Simulation summary

Experimentally, SnO2 (P42/mnm) has a band gap of 3.8 eV (rutile, powder, UV-vis-NIR diffuse reflectance). We ran MS2 on rutile SnO2 in P42/mnm and found that its calculated direct gap E_g,dir is 1.393 eV.